- AgInTe2 (I-42d), at 1 GPa: HISS (remark: without LO-TO splitting) highest zone-center phonon frequency 178 cm⁻¹ [experiment: AgInTe2 (I-42d) at ambient pressure: highest zone-centre phonon 168 cm⁻¹ (far-infrared reflectivity)]
- ReW2S5Te (Cm, No. 8): rev-vdW-DF2 density of states within about 0.4 eV of the Fermi level 0.336 states/eV per atom
- MgBaH2O2At2 (Cm, No. 8): DFT (PBEsol) formation energy -1.66 eV per atom
- Mg4SSeTe2 (Cm, No. 8): DFT (PBEsol) formation energy -1.03 eV per atom
- SrCu2F6 (P-31m), on the lattice of SrNi2F6: r2SCAN meta-GGA (remark: doubtful: the result may have an error that comes from the set-up or the analysis) lowest optical phonon at the zone centre (negative if imaginary) -1522 cm⁻¹
- Ni4W (I4/m, No. 87): r2SCAN meta-GGA formation energy -0.06 eV per atom
- ZrBaN2O8 (P-3m1, No. 164): PBEsol0 (remark: without LO-TO splitting) highest zone-center phonon frequency 1170 cm⁻¹
- CdHg2Te3 (Cmc21): DFT-LDA formation energy -0.17 eV per atom
- Ca3GeS4 (Pmm2, No. 25): DFT (PBEsol) lowest optical phonon at the zone centre (negative if imaginary) 68.62 cm⁻¹
- CuScMg (I4mm, No. 107): PET-OMat-S (machine-learned potential) volume 18.9 Å³ per atom
- SnSi3 (P-4m2): DFT-LDA volume 23.0 Å³ per atom
- 2H-SiC (P63mc, No. 186), -1.2% uniaxial strain along [1-100]: evGW0@r²SCAN calculated band gap 3.16 eV [experiment: unstrained SiC (2H, P63mc): band gap 3.2 eV]
- SnLi2K2Se4 (C2/m, No. 12): SOGGA formation energy -0.93 eV per atom
- Sn2Cu2Zr (I4/mmm, No. 139): MACE-MPA-0 (machine-learned potential) (remark: without LO-TO splitting) highest zone-center phonon frequency 208 cm⁻¹
- Y4BiAsO4 (Cmmm): HSE06 hybrid DFT transverse speed of sound in a polycrystal 2.402 km/s, elastic Debye temperature 298.8 K
- Ba2Ni (R-3m): r²SCAN+rVV10 volume 41.4 Å³ per atom